First-principles data

AgCr2F7 [C2/c]
functional: r²SCAN
volume: 12.6 Å³ per atom

Cs₃PO₄ [P2₁3]
functional: r²SCAN
volume: 22.0 Å³ per atom

CsC₈ [Fddd]
functional: r²SCAN
volume: 14.1 Å³ per atom

Ca₅Pd₇O₁₂ [Pmma]
functional: r2SCANh
volume: 11.9 Å³ per atom

Cr₂N [Pbcn]
functional: r²SCAN
volume: 10.4 Å³ per atom
measured: Cr2N (P-31m): volume = 9.97 Å³/atom (diffraction)

MgZrNb₂Al₃ [P-6m2]
functional: r²SCAN
volume: 17.8 Å³ per atom

BaNi₂B₂ [I4/mmm]
functional: GGA-PBEsol
volume: 14.7 Å³ per atom

TmYBi₂ [I4₁/amd]
functional: r²SCAN
volume: 30.9 Å³ per atom

Hf2N2Te [P63/mmc]
functional: r²SCAN
volume: 16.3 Å³ per atom

Hf₆Ga₃Ge₇Te₂ [I-4m2]
functional: r2SCAN+rVV10
volume: 18.6 Å³ per atom

Cd₅(SH)S₄Cl [Pmn2₁]
functional: HSE06+D3
volume: 22.6 Å³ per atom

LiPt₅Cu₃ [P-3m1]
functional: r²SCAN
volume: 13.8 Å³ per atom

CuZn₅S₅I [Pmc2₁]
functional: r2SCAN+rVV10
volume: 20.6 Å³ per atom

Mo₅InB₅ [I-4m2]
functional: r²SCAN
volume: 11.6 Å³ per atom

SrPoO3 [Pnma]
functional: r²SCAN
volume: 17.3 Å³ per atom

Sr₂CaAs₄ [Fdd2]
functional: r2SCAN+rVV10
volume: 27.1 Å³ per atom